Simulation summary

titania(H) (temperature: 300) was studied in r2SCAN+U, where its lattice thermal conductivity along the c axis at room temperature (BTE, r2SCAN+U) equals 9.17 W m⁻¹ K⁻¹. When TiO2 (P42/mnm) is measured, the thermal conductivity is 9.3 W/(m K) (along c, 295 K, time-domain thermoreflectance).
beryllium tungstate (space group No. 141) (temperature: 300, grain: 20) was studied in r2SCAN+U, where its lattice thermal conductivity along the c axis at room temperature (BTE, r2SCAN+U) equals 20.18 W m⁻¹ K⁻¹.
TlCuO (space group I41/a) (temperature: 300) was studied in r2SCAN+U, where its lattice thermal conductivity along the c axis at room temperature (BTE, r2SCAN+U) equals 0.41 W m⁻¹ K⁻¹.
Within r2SCAN+U, AgCu3O2 (space group No. 64) (temperature: 300) is found to have a lattice thermal conductivity along the c axis at room temperature (BTE, r2SCAN+U) of 1.28 W m⁻¹ K⁻¹.
O3-sodium cobalt oxide (space group No. 166) (temperature: 300) was studied in r2SCAN+U, where its lattice thermal conductivity along the c axis at room temperature (BTE, r2SCAN+U) equals 16.10 W m⁻¹ K⁻¹. When NaCoO2 (R-3m) is measured, the thermal conductivity is 37 W/(m K) (in the basal plane, 300 K).
Within r2SCAN+U, PbCu2O2 (space group No. 15) (temperature: 300) is found to have a lattice thermal conductivity along the c axis at room temperature (BTE, r2SCAN+U) of 2.68 W m⁻¹ K⁻¹.
Within r2SCAN+U, RhTiSbO6 (space group No. 102) (temperature: 300) is found to have a lattice thermal conductivity along the c axis at room temperature (BTE, r2SCAN+U) of 24.26 W m⁻¹ K⁻¹.
Within r2SCAN+U, CsCuO (space group Cmcm) (temperature: 300) is found to have a lattice thermal conductivity along the c axis at room temperature (BTE, r2SCAN+U) of 2.27 W m⁻¹ K⁻¹.
Within r2SCAN+U, potassium cuprate(III) (space group No. 63) (temperature: 300) is found to have a lattice thermal conductivity along the c axis at room temperature (BTE, r2SCAN+U) of 13.42 W m⁻¹ K⁻¹.
Within r2SCAN+U, BaCu2O4 (space group Fmmm) (temperature: 300) is found to have a lattice thermal conductivity along the c axis at room temperature (BTE, r2SCAN+U) of 22.01 W m⁻¹ K⁻¹.
magnesium molybdate (space group No. 2) (temperature: 300) was studied in r2SCAN+U, where its lattice thermal conductivity along the c axis at room temperature (BTE, r2SCAN+U) equals 2.18 W m⁻¹ K⁻¹.
CuBe2AlO4 (space group No. 164) (temperature: 300) was studied in r2SCAN+U, where its lattice thermal conductivity along the c axis at room temperature (BTE, r2SCAN+U) equals 54.95 W m⁻¹ K⁻¹.
Within r2SCAN+U, LiCuO2 (space group No. 12) (temperature: 300) is found to have a lattice thermal conductivity along the c axis at room temperature (BTE, r2SCAN+U) of 6.15 W m⁻¹ K⁻¹.
Within r2SCAN+U, Cu4Mg3MoO8 (space group No. 166) (temperature: 300, grain: 50) is found to have a lattice thermal conductivity along the c axis at room temperature (BTE, r2SCAN+U) of 3.67 W m⁻¹ K⁻¹ and a κL/κL,bulk for 50 nm grains at room temperature (r2SCAN+U) of 88 %.
Within r2SCAN+U, Tl2Mo4O13 (space group No. 146) (temperature: 300) is found to have a lattice thermal conductivity along the c axis at room temperature (BTE, r2SCAN+U) of 0.34 W m⁻¹ K⁻¹.
Within r2SCAN+U, CsNi2CoO6 (space group No. 162) (temperature: 300) is found to have a lattice thermal conductivity along the c axis at room temperature (BTE, r2SCAN+U) of 1.33 W m⁻¹ K⁻¹.
Within r2SCAN+U, Cu2Ta3NbO11 (space group No. 9) (temperature: 300) is found to have a lattice thermal conductivity along the c axis at room temperature (BTE, r2SCAN+U) of 1.49 W m⁻¹ K⁻¹.
delafossite copper scandium oxide (space group No. 166) (temperature: 300, grain: 20) was studied in r2SCAN+U, where its lattice thermal conductivity along the c axis at room temperature (BTE, r2SCAN+U) equals 31.55 W m⁻¹ K⁻¹.
CuBe3AlO5 (space group P3m1) (temperature: 300, grain: 20) was studied in r2SCAN+U, where its lattice thermal conductivity along the c axis at room temperature (BTE, r2SCAN+U) equals 30.45 W m⁻¹ K⁻¹.
SrCu2O4 (space group No. 69) (temperature: 300) was studied in r2SCAN+U, where its lattice thermal conductivity along the c axis at room temperature (BTE, r2SCAN+U) equals 6.11 W m⁻¹ K⁻¹.
Within r2SCAN+U, NaCuO2 (space group Cmcm) (temperature: 300) is found to have a lattice thermal conductivity along the c axis at room temperature (BTE, r2SCAN+U) of 16.33 W m⁻¹ K⁻¹.
Within r2SCAN+U, Cu3TiTa3O11 (space group No. 167) (temperature: 300) is found to have a lattice thermal conductivity along the c axis at room temperature (BTE, r2SCAN+U) of 1.93 W m⁻¹ K⁻¹.
Within r2SCAN+U, LiW3O5N (space group Cmc21) (temperature: 300) is found to have a lattice thermal conductivity along the c axis at room temperature (BTE, r2SCAN+U) of 0.37 W m⁻¹ K⁻¹ and an increase in κL for isotopically pure versus natural material at room temperature in r2SCAN+U of 0.8 %.
Within r2SCAN+U, Pt3TiO8 (space group P-1) (temperature: 300, grain: 50) is found to have a lattice thermal conductivity along the c axis at room temperature (BTE, r2SCAN+U) of 47.19 W m⁻¹ K⁻¹ and a κL/κL,bulk for 50 nm grains at room temperature (r2SCAN+U) of 27 %.
Within r2SCAN+U, Ba10AgAuV6O24 (space group No. 147) (temperature: 300) is found to have a lattice thermal conductivity along the c axis at room temperature (BTE, r2SCAN+U) of 0.79 W m⁻¹ K⁻¹.
Cu2Ta4O11 (space group No. 15) (temperature: 300) was studied in r2SCAN+U, where its lattice thermal conductivity along the c axis at room temperature (BTE, r2SCAN+U) equals 2.90 W m⁻¹ K⁻¹.